Simulation summary

Task: estimate the PET-OMAD-S+D3(BJ) (machine-learned potential) result for NaHgSe [C2/m].
Answer: volume 24.4 Å³/atom

Q: What does HSE03 give for BaCu2As2 [#129]?
A: The volume is 20.1 Å³/atom.

Task: estimate the r2SCAN meta-GGA result for BaSrBi2S5 [#8] (remark: without LO-TO splitting).
Answer: highest zone-center phonon 277 cm-1

Task: estimate the PET-OMat-S (machine-learned potential) result for HfSc2Mn3Ge3 [#38].
Answer: formation energy -0.57 eV/atom

Task: estimate the HSE06+D3 result for BCl3 [P63/m] (at 1 GPa).
Answer: calculated smallest direct gap 6.400 eV

Q: What does HISS give for YNiHgGe2 [#119] (biaxially strained by +0.75% in the (001) plane)?
A: The density of states within about 0.2 eV of the Fermi level is 0.177 states/eV per atom, the energy relative to the unstrained cell is 1.178 meV/atom and the mean in-plane stress, positive in tension is 1.255 GPa.

Task: estimate the MACE-MPA-0 (machine-learned potential) result for Mg2Pb2SnS5 [#160] (uniaxially strained by +1.2% along [0001]).
Answer: energy relative to the unstrained cell 0.753 meV/atom and uniaxial stress, positive in tension 0.889 GPa

Q: What does PET-OMAD-S (machine-learned potential) give for GeSn4SeTe4 [#107]?
A: The volume is 29.1 Å³/atom.

Task: estimate the LDA+SOC result for Te4AsP3I4 [#156] (remark: doubtful: it includes the strain energy of another functional's geometry).
Answer: formation energy -0.18 eV/atom

Q: What does r2SCAN meta-GGA give for TiNiCuAl [#216] (biaxially strained by -0.5% in the (001) plane)?
A: The density of states within about 0.2 eV of the Fermi level is 0.480 states/eV per atom, the mean Fermi velocity is 3.286 10⁵ m/s, the energy relative to the unstrained cell is 0.349 meV/atom and the mean in-plane stress, positive in tension is -0.858 GPa.

Q: What does CAM-B3LYP give for tetragonal YOF [P4/nmm] (+4.5% shear strain between [110] and [001])?
A: The calculated band gap is 9.66 eV.
Experimentally, unstrained YOF (R-3m) has a band gap of 7.2 eV (powder).

Q: What does MS2 give for NaSbS2 [#160]?
A: The calculated band gap is 0.92 eV.
As measured, NaSbS2 (C2/c) has an optical gap of 1.73 eV (at room temperature, by diffuse reflectance, on a powder).

Q: What does r2SCAN meta-GGA give for BaCrNiAs2 [#119] (at p = 8 GPa) (remark: doubtful)?
A: The change in volume is -9.406 %.

Task: estimate the PET-OMat-S (machine-learned potential) result for Hf3VCN3 [#107] (remark: not the ground state).
Answer: bulk modulus 240 GPa

Q: What does rVV10 give for hexagonal Sb2Te [#164] ((0001)-plane biaxial strain: +3%, cell clamped out of plane)?
A: The density of states within about 0.2 eV of the Fermi level is 0.051 states/eV per atom, the energy relative to the unstrained cell is 17.29 meV/atom and the mean in-plane stress, positive in tension is 2.583 GPa.

Q: What does HSE06 hybrid DFT give for Fr2PbCl4 [I4/mmm]?
A: The calculated band gap is 3.45 eV.

Task: estimate the HSE06 hybrid DFT result for YCo4Ga [#216] (uniaxial ε_[001] = -3%, ε_⊥ = 0).
Answer: magnetic moment 1.18 μB/atom
When unstrained YCo4Ga (alloy, P6/mmm) is measured, the saturation moment per atom is 0.7167 μB (4 K, magnetisation to 9 T).

Q: What does evGW@r²SCAN give for InGa2As3 [#119]?
A: The calculated band gap is 1.05 eV.

Q: What does PET-MAD-S 1.6+D3(BJ) (machine-learned potential) give for Cd4Cl3FAt4 [#121] (remark: without LO-TO splitting)?
A: The highest zone-center phonon is 305 cm-1.

Task: estimate the PBEsol+U result for MgNiO2 [#47] (uniaxially strained by -3% along [001]).
Answer: largest spin moment on one atom 1.708 μB

Task: estimate the r2SCAN meta-GGA result for PbGe [#25].
Answer: density 7.273 g/cm³, mean distance to the nearest neighbour 2.694 Å, lattice constant a 4.367 Å, lattice constant b 4.498 Å, lattice constant c 13.01 Å and mean distance from the Pb site to its 4 nearest neighbours 2.808 Å

Task: estimate the PET-OMAD-S (machine-learned potential) result for Sc2InGaN4 [#166].
Answer: bulk modulus 197 GPa

Task: estimate the DFT (PBEsol) result for Li2Mg2AsP [#115] (superlattice with a 1 + 1 repeat).
Answer: volume 18.5 Å³/atom

Q: What does r2SCAN meta-GGA give for RuB [P-6m2] (+2% biaxial strain in the (10-10) plane)?
A: The calculated band gap is 0.00 eV.